First-principles data

formula & symmetry & case & theory & remark & result & measured \\
\hline
MnTe & Cmc2$_1$ & -1.2% biaxial strain in the (100) plane & HSE06 & - & volume per atom 32.1 Å³ per atom & unstrained MnTe (P63/mmc): volume 25.20 Å³/atom (diffraction) \\
KLiRbIrH6 & F-43m & - & PET-OMat-S+D3(BJ) (machine-learned potential) & - & lowest zone-center optical phonon frequency (negative if imaginary) -399.7 cm⁻¹ & - \\
SrZn$_2$Y & Fm$\bar{3}$m & - & PBEsol & - & average DOS within approximately ±0.2 eV of the Fermi level 0.687 states/eV per atom; mean Fermi velocity ⟨v$_F$⟩ 4.420 10⁵ m/s; G$_{VRH}$ 27.16 GPa; isotropic Young's modulus in the Voigt–Reuss–Hill (VRH) scheme 67.99 GPa; stiffness matrix element C11 73.12 GPa; stiffness matrix element C12 31.94 GPa & - \\
ordered W$_{0.25}$Mo$_{0.75}$ & Immm & - & HSE06 & - & lowest zone-center optical phonon frequency (negative if imaginary) 137.3 cm⁻¹ & - \\
YZr$_2$Al$_6$ & P6/mmm & - & MACE-MPA-0 (machine-learned potential) & - & volume per atom 18.7 Å³ per atom & - \\
LaCuNiGe$_2$ & I$\bar{4}$m2 & - & PBEsol & - & stiffness matrix element C33 169.0 GPa; stiffness matrix element C44 43.43 GPa; Drude plasma energy ħω_p averaged over directions 5.053 eV; intraband plasma energy for polarisation parallel to the basal plane 4.564 eV; c-axis unscreened plasma energy 5.912 eV; orientation-averaged ρλ product 12.44 10⁻¹⁶ Ω m² & - \\
RbTlCu2I4 & I222 & - & r²SCAN & - & volume per atom 39.1 Å³ per atom & - \\
ordered Mg$_{0.5}$Zn$_{0.5}$S$_{0.75}$Se$_{0.25}$ & P3m1 & +2% uniaxial strain along [11-20], other dimensions held & PET-OMat-S (machine-learned potential) & - & E$_{strain}$ 2.482 meV atom⁻¹; uniaxial stress (tension positive) 1.728 GPa & - \\
ordered WNbGe$_{0.5}$Si$_{3.5}$ & P4mm & - & PBEsol & - & bulk modulus K 202 GPa & - \\
ordered SnSe$_{1.5}$Te$_{0.5}$ & P3m1 & - & rVV10 & - & volume per atom 28.5 Å³ per atom & - \\
Zr$_3$S$_4$Se$_2$ & P3m1 & - & r2SCAN+rVV10 & - & unit-cell edge length a 3.712 Å; c 17.92 Å; mass density 4.348 g/cm3; ⟨d$_{NN}$⟩ 2.593 Å & - \\
LaTiCu$_2$Ga & I$\bar{4}$m2 & - & PET-MAD-S 1.6 (machine-learned potential) & without LO-TO splitting & highest-frequency Γ mode without LO–TO splitting 217 cm⁻¹ & - \\